{"formula": "FeINiSb", "sg": "P3m1", "xc": "DFT-PBE", "computed energy band gap [eV]": 0.00}
{"formula": "AlNbO4", "sg": "Cmmm", "case": "+3% [001] uniaxial strain, lateral dimensions fixed", "xc": "HSE06@PBE", "computed energy band gap [eV]": 3.59}
{"formula": "AgBr6Cs2Sb", "sg": "Fm-3m", "case": "with the lattice vectors of Cs2AgSbCl6", "xc": "PBE+D3(BJ)", "computed energy band gap [eV]": 0.36, "observed": "unstrained AgBr6Cs2Sb (double perovskite, Fm-3m): band gap 1.64 eV (indirect)"}
{"formula": "AgOSbTe", "sg": "P3m1", "case": "with the lattice vectors of AgSbOSe", "xc": "DFT-PBEsol", "computed energy band gap [eV]": 0.00}
{"formula": "B2NP", "sg": "Amm2", "xc": "DFT-r2SCAN", "computed energy band gap [eV]": 1.13}
{"formula": "N2NbTi", "sg": "P-6m2", "case": "+3% uniaxial strain parallel to [0001]", "xc": "DFT-r2SCAN", "computed energy band gap [eV]": 0.00}
{"formula": "Al5InN6", "sg": "Cm", "xc": "HSE06@PBE", "computed energy band gap [eV]": 3.92}
{"formula": "wurtzite CSn", "xc": "HSE06@PBE", "computed energy band gap [eV]": 1.73}
{"formula": "ordered PbSe0.6Te0.4", "sg": "C2/m", "case": "under biaxial strain of -2.4% in the (0001) plane", "xc": "r2SCAN0", "computed energy band gap [eV]": 1.23}
{"formula": "ordered Mg0.4Cd0.2Zn0.4O", "sg": "R3m", "case": "under biaxial strain of +2.25% in the (10-10) plane", "xc": "mBJ", "computed energy band gap [eV]": 1.91}
{"formula": "Al2B2BaO7", "sg": "R32", "xc": "PBE0@PBE", "computed energy band gap [eV]": 7.21, "observed": "optical gap 6.19 eV"}
{"formula": "Ag2F6V", "sg": "P-3m1", "xc": "DFT-r2SCAN", "computed energy band gap [eV]": 0.66}